First-principles data

Calculations on Zr₃Si₃N₈ (No. 44) with PET-MAD-S 1.6 (machine-learned potential) yield an E_form of -1.2 eV per atom.

Calculations on Ta₅Cr₃Al₂C₆ (No. 156) with PBEsol yield a net magnetic moment μ of 0.3 Bohr magnetons per atom.

With r2SCAN, we obtain for KNaCrF₆ (No. 186) a highest spin moment of any atom of 1.950 μB.

With PBE0@PBE, we obtain for Hf₂ZrSiO₈ (No. 119) a theoretical band gap of 6.7 eV.

Calculations on Zr₂WMoN₄ (No. 8) (-0.5% (001) biaxial strain) with PBEsol yield a N(E) within ~0.2 eV of E_F of 0.313 states/eV per atom, an energy difference ΔE with respect to the unstrained lattice of 1.220 meV per atom and a mean in-plane stress σ_∥ (positive = tensile) of -3.351 GPa.

Calculations on Ga₃As₂P (No. 119) with r2SCAN yield an elastic modulus C33 of 125.0 GPa, an elastic modulus C44 of 63.97 GPa, a Poisson's ratio (Voigt–Reuss–Hill average) of 0.230, an empirically predicted hardness H_V of 7.684 GPa, a longitudinal wave velocity of the polycrystalline aggregate of 5.424 km s⁻¹ and an aggregate shear-wave velocity V_S of 3.212 km s⁻¹.

With r2SCAN, we obtain for SnSi₁₁ (No. 5) (remark: doubtful) a conduction-band effective mass of 0.28 m_0.

With PBEsol, we obtain for CoPdPt₂Ge₂Si₂ (No. 107) (+1.5% (001) biaxial strain) a strain along the (001) plane normal of -1.070 %.

Experimentally, In5Cl9 (R-3c) at ambient pressure has a = 12.343, c = 17.831 Å (diffraction). Calculations on In₅Cl₉ (No. 167) (at p = 1.5 GPa) with PBEsol yield a cell parameter a of 11.99 Å, a length of lattice vector c of 16.77 Å, a ρ of 4.260 g/cm^3, an average nearest-neighbor distance of 2.643 Å, a shortest In–X distance (X in the first shell) of 2.417 Å and a longest In bond length in the first coordination shell of 3.348 Å.

Calculations on Ga8As7P (P3m1) (-2.4% biaxial strain in the (0001) plane, other dimensions held) with HSE06@PBE yield a theoretical band gap of 1.6 eV.

With WC, we obtain for TlSe-type thallium indium disulfide a hole effective mass (harmonic mean over directions) of 0.481 m_0.

With r2SCAN, we obtain for Ac₂ZnSn (No. 225) a compression modulus of 47 GPa.

Calculations on CoNiCu (No. 5) (-4.5% (010) biaxial strain) with EAM (force field) yield an energy difference ΔE with respect to the unstrained lattice of 47.37 meV per atom and a mean in-plane stress σ_∥ (positive = tensile) of -15.04 GPa.

With MACE-MPA-0 (machine-learned potential), we obtain for InGaS3 (R32) (remark: without LO-TO splitting) a highest-frequency Γ mode without LO–TO splitting of 322 cm^-1.

Calculations on ordered GaAs₀.₅Sb₀.₅ (No. 160) with CHGNet 0.3.0 (machine-learned potential) yield an average volume per atom of 27 Å3/atom.

With PBEsol, we obtain for Zr3Ga2 (P4/mbm) (-1.5% biaxial strain in the (001) plane) (remark: doubtful) an energy difference ΔE with respect to the unstrained lattice of 5.574 meV per atom.